* Ni2VAl [Fm-3m, no. 225]: r²SCAN electronic DOS in a window of about ±0.2 eV centered on the Fermi energy 0.820 states/eV per atom, avg. Fermi velocity vF 2.598 10⁵ m/s
* MnPt6Ni5 [Immm]: PET-OMat-S (machine-learned potential) E_form -0.2 eV/atom
* KLiZnO2 [C2/m, no. 12], [001] axis strained uniaxially by +1.2%: SevenNet-l3i5 (machine-learned potential) mean atomic volume 14 A^3/atom
* CoIn2 [Fddd], +1.5% uniaxial strain along [001], other dimensions held: GGA-PBEsol calculated band gap Eg 0.0 eV
* CaAsP2 [P-1, no. 2]: PET-OMAD-S (machine-learned potential) Hill-averaged shear modulus GH 28.54 GPa, aggregate Young's modulus Y (VRH) 72.20 GPa, Poisson's ratio (Voigt–Reuss–Hill average) 0.265, longitudinal wave velocity of the polycrystalline aggregate 5.028 km s⁻¹, polycrystalline shear wave velocity 2.844 km s⁻¹, θD^el 342.3 K
* ordered NbTe1.25S0.75 [Cm, no. 8]: HSE calculated band gap Eg 0.0 eV
* Rb3KCa2Pb2 [Pm, no. 6]: PET-OMAD-S (machine-learned potential) mean atomic volume 49 A^3/atom
* Ag2CdSnSSe3 [Aem2, no. 39]: PET-OMAD-S (machine-learned potential) polycrystalline shear wave velocity 1.482 km s⁻¹, θD^el 167.5 K
* PtTa2S4Se2 [C2/m], at 6 GPa: r2SCAN+D3(BJ) longest center-to-vertex distance in the Ta coordination polyhedron 2.590 Å, volumetric change -9.881 %
* Ni4Au3 [I4/mmm], spins ferromagnetic: r2SCAN+rVV10 E_form 0.1 eV/atom
* anti-CdCl2-type Cs2O, +3% biaxial strain in (0001), no Poisson relaxation: GGA-PBEsol average nearest-neighbour interatomic distance 2.857 Å, distance from oxygen to the closest atom in its first coordination shell 2.857 Å, longest center-to-vertex distance in the O coordination polyhedron 2.857 Å
* La6LuSe8 [Fm-3m, no. 225]: PET-OMat-S (machine-learned potential) incompressibility 58 GPa
* Ti2Sn [P6_3/mmc, no. 194]: HSE03 mean atomic volume 18 A^3/atom; vs measured: volume 17.81 Å³/atom (diffraction)
* BaZrF6 [Fm-3m, no. 225], (110) in-plane biaxial strain of -0.75%: GGA-PBEsol lowest photon energy hν with α ≥ 10 μm⁻¹ 7.457 eV, reflectance R at λ = 589 nm 3.222 %, real part of the complex refractive index at 589 nm 1.438, extinction coefficient at 589 nm 0.000, real part of the complex refractive index at 193 nm 1.663, extinction coefficient at 193 nm 0.000
* CaIn2Sb [P4/mmm, no. 123], external pressure of 1.5 GPa: GGA-PBEsol electronic DOS in a window of about ±0.2 eV centered on the Fermi energy 0.443 states/eV per atom, avg. Fermi velocity vF 7.559 10⁵ m/s
* Ga8TeSe4S3 [P3m1, no. 156], external pressure of 2 GPa: HSE06+D3 cell parameter a 3.693 Å, c 31.02 Å, mass density 4.973 g/cm3, average nearest-neighbour interatomic distance 2.409 Å, distance from sulfur to the closest atom in its first coordination shell 2.356 Å, longest center-to-vertex distance in the S coordination polyhedron 2.357 Å